Computed values

Compound & Symmetry & Case & Method & Remark & Result & measured \\
\hline
ZrPtSe$_4$ & P$\bar{3}$m1 & - & PBE+D3(BJ) & - & energy of formation -0.85 eV per atom & - \\
B2 nickel monoaluminide & Pm$\bar{3}$m & - & PBEsol & - & volume 11.8 Å³ per atom & volume = 11.96 Å³/atom (diffraction) \\
Zn$_2$Cd$_2$SeTe$_3$ & C2 & - & PBEsol & - & energy of formation -0.44 eV per atom & - \\
NaAgCl$_2$ & P3m1 & - & PBEsol0 & - & calculated smallest direct gap 4.220 eV & - \\
Pd$_4$B$_3$ & C2/c & - & r2SCAN & - & density of states within about 0.4 eV of the Fermi level 0.303 states/eV per atom & - \\
NbSTe & R3m & - & LDA & - & density of states within about 0.2 eV of the Fermi level 0.974 states/eV per atom; mean Fermi velocity 2.193 10⁵ m/s & - \\
orthorhombic tridymite (silica) & C222$_1$ & ε_[010] = +1.5%, uniaxial & Vashishta (force field) & - & energy relative to the unstrained cell 0.521 meV/atom; uniaxial stress, positive in tension 0.799 GPa & - \\
Ga$_2$AlN$_3$ & P3m1 & -1% biaxial strain parallel to (11$\bar{2}$0) & PBEsol & - & hole mass (harmonic mean over directions) 0.626 m_e; energy relative to the unstrained cell 2.820 meV/atom; mean in-plane stress, positive in tension -3.954 GPa & - \\
Co2Pt3Si10 & I4/mmm & at 4.5 GPa & r2SCAN & - & lattice constant a 3.825 Å; lattice constant c 28.91 Å; density 7.728 g/cm³; mean distance to the nearest neighbour 2.354 Å; shortest distance from Si to its first shell of neighbours 2.295 Å; longest distance from Si to its first shell of neighbours 2.704 Å & - \\
Ta$_5$NbN$_6$ & Imm2 & +0.8% biaxial strain parallel to (001) & PBE & - & density of states within about 0.4 eV of the Fermi level 0.122 states/eV per atom; energy relative to the unstrained cell 2.740 meV/atom; mean in-plane stress, positive in tension 4.804 GPa & - \\
TiSiC2 & Cm & Pm order with 50% unlike pairs & PET-OMAD-S (machine-learned potential) & - & volume 11.6 Å³ per atom & - \\
CuGe$_2$SnTe$_5$ & P3m1 & - & optB88-vdW & - & density of states within about 0.2 eV of the Fermi level 0.710 states/eV per atom & - \\
barium indate & Ima2 & - & HSE06@PBE & - & calculated smallest direct gap 2.289 eV & optical gap = 2.94 eV (at an unstated temperature, by diffuse reflectance spectroscopy, on a polycrystal) \\
Cd$_2$ZnS$_2$Se & Imm2 & -0.8% biaxial strain parallel to (010) & PBE & - & calculated smallest direct gap 0.880 eV & - \\
ReSSe & - & sheet & revPBE & - & density of states within about 0.2 eV of the Fermi level 0.855 states/eV per atom & - \\
SnGeO4 & I-4m2 & +2.4% uniaxial strain along [001] & PBE & without LO-TO splitting & top optical phonon 761 cm⁻¹ & - \\
NaLiB$_2$F$_8$ & Amm2 & - & PBE+D3(BJ) & - & calculated band gap 8.20 eV & - \\
GeSiO4 & F-43m & - & revPBE & - & energy of formation -1.77 eV per atom & - \\
SiGe & P$\bar{3}$m1 & ε$_{biax}$ = +2.4% in the (0001) plane, all other strains zero & Tersoff (force field) & - & lowest optical phonon at the zone centre (negative if imaginary) 83.45 cm⁻¹ & - \\
B2 cesium auride & - & at 8 gigapascals & r2SCAN & - & lattice constant a 3.902 Å; density 9.223 g/cm³; mean distance to the nearest neighbour 3.379 Å; shortest distance from Cs to its first shell of neighbours 3.379 Å; longest distance from Cs to its first shell of neighbours 3.379 Å; change in volume -24.30 % & CsAu (CsCl type, Pm-3m) at ambient pressure: density = 7.065 g/cm³; CsAu (Pm-3m) at ambient pressure: a = 4.262 Å (diffraction) \\
NbMoSe2Te2 & - & sheet, -3% biaxial strain in its plane & LDA & doubtful & work function 5.17 eV & - \\
NbMo$_3$SSe$_7$ & P3m1 & - & PBE+D3(BJ) & - & density 6.799 g/cm³; mean distance to the nearest neighbour 2.522 Å; lattice constant a 3.294 Å; lattice constant c 25.11 Å; mean distance from the Nb site to its 6 nearest neighbours 2.568 Å & - \\
YTiFe$_4$ & F$\bar{4}$3m & - & PET-OMat-S (machine-learned potential) & - & shear modulus (Hill average) 50.59 GPa; Young's modulus (Hill average) 128.7 GPa; elastic constant C11 153.6 GPa; elastic constant C12 64.55 GPa; elastic constant C44 55.07 GPa; Poisson's ratio (Hill average) 0.272 & - \\
CsGeClI2 & P4/mmm & - & PET-MAD-S 1.6 (machine-learned potential) & - & shear modulus (Hill average) 12.33 GPa; Young's modulus (Hill average) 31.04 GPa; elastic constant C11 46.12 GPa; elastic constant C12 3.85 GPa; elastic constant C13 11.12 GPa; elastic constant C33 49.69 GPa & - \\